How well do first-principles methods describe C3H5KN4O3S (P21/c)?

Volume: calculated: r2SCAN+rVV10 10.93 Å³/atom | experiment: 11.60 Å³/atom (294 K, diffraction)